Within MACE-MPA-0 (machine-learned potential), Nb₈Pd [I4/mmm] is found to have a bulk modulus of 178 GPa.
Within vdW-DF2, BeAlB [F-43m] is found to have a mean atomic volume of 10.3 Å3/atom.
Cu5Si [P-62m] was studied in DFT-r2SCAN, where its mean atomic volume equals 11.5 Å3/atom.
Cd₃SSeTe [Imm2] was studied in rev-vdW-DF2, where its CBM effective mass equals 0.04 m₀.
Ga2AlN3 [P31m] was studied in DFT-PBEsol, where its computed minimum direct energy gap equals 2.549 eV. In the lab, Ga2AlN3 (alloy, P63mc) shows a band gap of 4.09 eV (film, photoluminescence peak).
Pb₄CdSTe₄ [R-3m] (+1.6% biaxial strain parallel to (0001)) was studied in DD-r²SCANH, where its computed minimum direct energy gap equals 1.093 eV.
Hf₄Nb₄ZnIn [Cmmm] was studied in mBEEF, where its computed band gap equals 0.00 eV.
Within DFT-HSE06, HIrSSe [R3m] is found to have an a-axis lattice constant of 3.691 angstrom, a unit-cell edge length c of 18.88 angstrom, a mass density of 6.807 g/cm³ and a mean nearest-neighbour (NN) spacing of 1.895 angstrom.
Within GW (G0W0@HSE06), Sr4GeTe5 [I4/mmm] is found to have a computed minimum direct energy gap of 1.676 eV.
Li₂SrSnTeSe₃ [Cm] was studied in r²SCAN+D3(BJ)-ATM, where its CBM effective mass equals 0.45 m₀.
KRhF₆ [R-3] (external pressure of 15 GPa) was studied in MS0, where its computed band gap equals 0.31 eV.
La₃As₂Se [Immm] (constrained to the La₃As₂S lattice) was studied in HISS (remark: without LO-TO splitting), where its top zone-centre optical mode equals 185 cm⁻¹.
titanium(II) sulfide (TiS) [P-6m2] (+1.5% shear, axes [1-100] and [0001]) was studied in DFT (LDA) (remark: without LO-TO splitting), where its top zone-centre optical mode equals 401 cm⁻¹.
cadmium(II) selenide (CdSe) [R3m] (uniaxial [1-100] strain of -3%, laterally clamped) was studied in Stillinger-Weber (force field) (remark: without LO-TO splitting), where its top zone-centre optical mode equals 267 cm⁻¹.
NiAlAs [F-43m] was studied in DFT (LDA), where its c44 equals 56.88 GPa, its polycrystalline Poisson's ratio ν (Hill average) equals 0.352, its isotropic aggregate VP equals 5.654 km s⁻¹, its vt (polycrystal) equals 2.702 km s⁻¹ and its Debye temperature ΘD from the average sound velocity equals 372.8 K.
LaAu₅Zn [I-4m2] was studied in DFT-r2SCAN, where its mean atomic volume equals 19.6 Å3/atom.
Within DFT-PBEsol, W2N [P63/mmc] (+1.6% biaxial strain in the (0001) plane) (remark: without LO-TO splitting) is found to have a top zone-centre optical mode of 561 cm⁻¹.
Within DFT-r2SCAN, L12 TiRh₃ (under uniaxial strain of -3% in the [111] direction) (remark: without LO-TO splitting) is found to have a top zone-centre optical mode of 248 cm⁻¹.
TiCu4Al3 [P4/mmm] was studied in PET-OMat-S (machine-learned potential), where its c44 equals 86.56 GPa, its polycrystalline Poisson's ratio ν (Hill average) equals 0.314, its isotropic aggregate VP equals 5.771 km s⁻¹, its vt (polycrystal) equals 3.006 km s⁻¹ and its Debye temperature ΘD from the average sound velocity equals 420.5 K.
Zr₂N [I4₁/amd] (+4.5% biaxial strain parallel to (001)) was studied in DFT-PBEsol (remark: without LO-TO splitting), where its top zone-centre optical mode equals 572 cm⁻¹.
Within AM05, ZrNi₃Si₂ [P6/mmm] (remark: doubtful) is found to have a mean atomic volume of 12.7 Å3/atom.
Cs₂PdH₄ [I4/mmm] was studied in EV93, where its computed band gap equals 2.75 eV.
Within DFT-HSE06, Ba4AuGa [P4/mmm] is found to have a lowest zone-centre optic mode frequency (negative when imaginary) of 18.14 cm⁻¹.
MnFe₂Co₃ [P4/mmm] was studied in r²SCAN+rVV10, where its formation energy per atom equals -0.25 eV/atom.